Hf3ZrO8 (#111) (+0.5% (001) biaxial strain) was studied in PBE0@PBE, where its calculated electronic band gap equals 7.1 eV.

Pd3Sn (#187) (+2.4% biaxial strain in (0001), no Poisson relaxation) was studied in LDA, where its calculated electronic band gap equals 0.0 eV.

Within HSE06@PBE, GeSiO4 (Cmmm) (+2% uniaxial strain along [100]) is found to have a calculated electronic band gap of 4.9 eV.

Within PBE0, CsRbNaScF6 (F-43m) is found to have a calculated electronic band gap of 10.3 eV.

RuNbO4 (#65) (using the VNbO4 cell parameters) was studied in r²SCAN, where its calculated electronic band gap equals 0.0 eV.

Within HSE06, CdSnO2 (#6) is found to have a calculated electronic band gap of 1.1 eV.

Li3Ni2SbO6 (#12) (using the Li3Zn2SbO6 cell parameters) was studied in LDA, where its calculated electronic band gap equals 0.9 eV.

Within GW (G₀W₀@PBE), aluminium hydride (#167) (-2.4% biaxial strain in (0001), no Poisson relaxation) is found to have a calculated electronic band gap of 4.5 eV. As measured, unstrained AlH3 (R-3c) has an optical gap of 3.72 eV (powder, UV-vis diffuse reflectance absorption edge).

Within PBE0@PBE, lithium niobite (LiNbO2) (+1% (0001) biaxial strain) is found to have a calculated electronic band gap of 3.0 eV.

Within WC, SnGeSiO6 (#3) is found to have a calculated electronic band gap of 2.8 eV.

Ti2N2ClBr (#25) (+1.5% biaxial strain in (001), no Poisson relaxation) was studied in PBE+D3(BJ), where its calculated electronic band gap equals 0.5 eV.

SnSi3O8 (#12) (-1% (010) biaxial strain) was studied in HSE06@PBE, where its calculated electronic band gap equals 5.5 eV.

Within PBE, nickeline (nickel arsenide) (#194) (at 2.5 GPa) is found to have a calculated electronic band gap of 0.0 eV. In experiments on NiAs (niccolite, P63/mmc) at ambient pressure, the band gap is 0 eV (metallic, no gap).

2H-WSe2 (P63/mmc) (+1% biaxial strain in the (0001) plane) was studied in PBE+D3(BJ), where its calculated electronic band gap equals 0.8 eV. Experiment gives unstrained WSe2 (2H, P63/mmc) a band gap of 1.2 eV.

CuPt-ordered In2PAs was studied in HSE06, where its calculated electronic band gap equals 0.8 eV.

tetragonal SiS2 (I-42d) (on the lattice of GeS2) was studied in HSEsol, where its calculated electronic band gap equals 4.2 eV.